Simulation summary

Mg6Pd2Cu (space group P-3m1), (11-20) surface, 9.1 Å film / HSE06 / calculated energy gap 0.0 eV
AgNiO₂, slab cut parallel to the (001) plane, slab thickness of about 7 Å, indexed in the ordered cell, Ag atoms nearest the surface replaced with Cu / HSE06 / calculated energy gap 0.0 eV
ordered Mg₀.₂₅Zn₀.₇₅O(010) slab (space group P2₁/m, monoclinic), slab thickness = 7.5 Å / GGA-PBEsol / calculated energy gap 0.3 eV; vs experiment: Mg0.25Zn0.75O (alloy, P63mc): band gap = 3.83 eV (film, optical absorption)
TlInCl₆ (space group C2, monoclinic) / HSE06+D3 / calculated energy gap 3.8 eV
In2Ga2S3Se (space group Cm) / HSE06+D3 / calculated energy gap 1.9 eV
Zr6AlGaP (space group P-6) / LAK / calculated energy gap 0.0 eV
NbNiTe₅ (space group Cmcm, orthorhombic), nanosheet, 1-layer slab / rev-vdW-DF2 / calculated energy gap 0.0 eV
MgV₂O₆ (space group C2/c, monoclinic) / HSE06 / calculated energy gap 4.6 eV
TaMoS3Te (space group P2/m), sheet, 1 layer / HSE06 / calculated energy gap 0.0 eV
pyrite-type SiN₂ / HSE06 / calculated energy gap 6.9 eV
PdAu₆In₂ (space group C2/m, monoclinic) / GGA-PBEsol / calculated energy gap 0.0 eV
BaMgAg₂In (space group I4̄m2, tetragonal) / HISS / calculated energy gap 0.0 eV
YPt3P (space group I4mm), (100) surface, 4.0 Å film / MS1 / calculated energy gap 0.0 eV
Cu₃VSeS₃ (space group R3m, rhombohedral) / AM05 / calculated energy gap 1.0 eV
CsFe₂Se₃(110) slab (space group Cmcm, orthorhombic), slab thickness = 22.1 Å / HSE06 / calculated energy gap 0.0 eV
WTiSiC₃(112̄0) slab (space group P3m1, trigonal), slab thickness = 9.5 Å / r²SCAN / calculated energy gap 0.0 eV
Nb3TeSe (space group Fmm2) / r²SCAN+D3(BJ) / calculated energy gap 0.0 eV
NbNiSi (space group Pnma, orthorhombic) / r²SCAN / calculated energy gap 0.0 eV
Ni₂AuSn (space group I4/mmm, tetragonal) / HSE06 / calculated energy gap 0.0 eV
ScNiSn(101̄0) slab (space group P6̄2m, hexagonal), slab thickness = 18.5 Å / GGA-PBEsol / calculated energy gap 0.0 eV
FeIrB(010) slab (space group Fdd2, orthorhombic), slab thickness = 9.7 Å / HSE06 / calculated energy gap 0.0 eV
La₃N₂S(112̄0) slab (space group P3̄m1, trigonal), slab thickness = 9.5 Å / GGA-PBEsol / calculated energy gap 0.0 eV
Hf6Zr2N (space group Fm-3m), (111) surface, 20.6 Å film / r²SCAN / calculated energy gap 0.0 eV
BaSrLi2Bi2Te6 (space group Pm) / HSE06 / calculated energy gap 1.8 eV